crystal, symmetry, case, method, remark, result, experiment
MgZnSe2, Cmmm, -, DFT-LDA, -, hole effective mass (harmonic mean over directions) 0.627 m₀, -
As3 Bi4, R-3m, "bismuth-site antimony (3-fold site), substitution level 1/16", BEEF-vdW, "doubtful: the cells may differ in a second way, such as a distortion that only some of them made, so their differences needn't come from the stated change", density of states within about 0.4 eV of the Fermi energy 0.430 states/eV per atom, -
Pd6AuIn5, Immm, -, PET-MAD-S 1.6 (machine-learned potential), -, arithmetic mean of the Voigt and Reuss shear moduli 24.94 GPa; VRH Young's modulus 69.99 GPa; ν (Hill average) 0.403; longitudinal acoustic velocity (polycrystalline average) 3.689 km/s; v_t (polycrystal) 1.484 km/s; θ_D from elastic constants 193.8 K, -
Ta3W2Mo, P2/m, -, DFT (r2SCAN), -, a-axis lattice constant 2.822 Å; lattice constant b 4.561 Å; unit-cell edge length c 7.824 Å; density 16.59 g cm⁻³; average nearest-neighbor distance 2.716 Å; lattice angle β of the conventional cell 90.84 deg, -
Ag4 Al1 Co2 Cu1, P4mm, -, DFT (PBEsol), -, heat of formation 0.13 eV per atom, -
Ga1 I4 K2 Na1, P2/m, "iodine-site selenium (next to 2 Ga, 3 K and 1 Na), x_Se = 6.25%", ωB97X, doubtful: the cell's symmetry or starting geometry may have kept it from a lower structure, calculated width of the largest electronic gap close to E_F 4.498 eV; calculated E_LUMO − E_HOMO 4.498 eV; maximum local spin moment 0.247 μB, -
LaZrNO2, Pnma, -, hybrid DFT (HSE06), -, calculated width of the largest electronic gap close to E_F 2.846 eV; calculated E_LUMO − E_HOMO 2.846 eV, band gap = 2.8 eV
Nb5Te4, I4/m, -, optB88-vdW, -, density of states within about 0.4 eV of the Fermi energy 0.649 states/eV per atom, -
Br4 Cl2 Rb3 Tl3, Cm, -, PET-OMat-S (machine-learned potential), -, v_t (polycrystal) 1.238 km/s; θ_D from elastic constants 121.1 K, -
L21 FeCo2Ga, -, "(110) facet, 4.0 Å thick", DFT (r2SCAN), -, WF 4.62 eV, -
Ge3 Nb1 Ta4, I4/mcm, "(100) facet, 10.1 Å thick", SevenNet-l3i5 (machine-learned potential), -, surface energy γ 2.04 J/m^2, -
Zr3Ge, I-4, "Nb substituting for Zr (13-fold site), 8.33% Nb", DFT (r2SCAN), -, a-axis lattice constant 11.07 Å; unit-cell edge length c 5.444 Å; avg. dopant–NN distance (13 neighbors) 3.140 Å; change in average atomic volume -1.589 %, -
Li3ClI2, Imm2, -, hybrid DFT (HSE06), -, calculated width of the largest electronic gap close to E_F 5.166 eV; calculated E_LUMO − E_HOMO 5.166 eV, -
Cu1 O8 P2 Zn2, P-1, -, DFT (r2SCAN), -, volume 11.1 A^3/atom, -
ordered Cd0.5Zn0.5O, P-4m2, "neutral oxygen-site vacancy (next to 4 Cd), pure-element reservoirs, 32-atom supercell", SevenNet-l3i5 (machine-learned potential), -, E_form 2.51 eV, -
Cd6 S5 Se1, P2/m, -, WC, -, calculated E_LUMO − E_HOMO 0.000 eV, -
Ag1 Bi1 O8 W2, C2/m, "neutral tungsten-site vacancy (4-fold site), 24-atom supercell", DFT (PBEsol), -, net spin magnetization integrated over the cell 2 μB; maximum local spin moment 0.373 μB, -
Mo1 Sn1 Ti1, I4/mmm, -, DFT (PBEsol), -, bulk modulus 130 GPa, -
P1 Ru1 Y1, P-62m, "ruthenium-site cobalt, substitution level 1/9", DFT (r2SCAN), -, a-axis lattice constant 6.798 Å; unit-cell edge length c 3.790 Å; avg. dopant–NN distance (12 neighbors) 2.839 Å; change in average atomic volume -0.661 %, -
ErHCl, R-3m, "sheet, 2 layers", rVV10, -, cleaving energy 0.28 J/m^2, -
Al1 Cs2 F2 H3, Amm2, -, DFT (r2SCAN), -, heat of formation -1.59 eV per atom, -
Ba1 S3 V1, C2221, "(110) facet, 22.9 Å thick", DFT (PBEsol), -, density of states within about 0.2 eV of the Fermi energy 0.621 states/eV per atom; spin polarisation near the Fermi level 73.16 %; maximum local spin moment 0.633 μB, -
Ba8 Cu1 Pd3, R-3m, -, rev-vdW-DF2, -, density of states within about 0.4 eV of the Fermi energy 0.784 states/eV per atom, -
ordered AlAs0.25Sb0.75, I-42m, -, HSE12, -, calculated band gap E_g 1.87 eV, -
Nb6WIr, Amm2, "Sn substituting for Nb (site 2 of 4), 4.17% Sn", HISS, -, density of states within about 0.4 eV of the Fermi energy 0.458 states/eV per atom, -
Ca1 Mg5 Sc4, P4/mmm, "neutral scandium-on-magnesium antisite defect (site 1 of 3), 40-atom supercell", hybrid DFT (HSE06), -, density of states within about 0.4 eV of the Fermi energy 0.783 states/eV per atom, -
Cr1 Rh4, I4/m, -, BLYP, -, density of states within about 0.2 eV of the Fermi energy 1.070 states/eV per atom; spin polarisation near the Fermi level 18.69 %; maximum local spin moment 1.930 μB, -
C6 Si5 Sn1, Pmm2, "neutral silicon-on-carbon antisite defect (site 1 of 4), pure-element reservoirs, 48-atom supercell", DFT (PBEsol), -, E_form 3.39 eV, -
C1 N2 Zn1, C2, "zinc-site calcium, substitution level 1/8", DFT (r2SCAN), -, calculated width of the largest electronic gap close to E_F 3.744 eV; calculated E_LUMO − E_HOMO 3.744 eV, undoped C1 N2 Zn1 (I-42d): band gap = 4.32 eV (indirect gap)
Y2Ni2Te, P-6m2, "neutral Ni interstitial, 35-atom cell", HISS, -, density of states within about 0.4 eV of the Fermi energy 0.564 states/eV per atom, -
Cs1 H2 I1, Pmmn, "(100) facet, 10.8 Å thick", PBEsol+D3(BJ), -, valence band maximum below the vacuum level 5.36 eV, -
La3 P1 Se2, C2/m, -, DFT (PBEsol), -, bulk modulus 77 GPa, -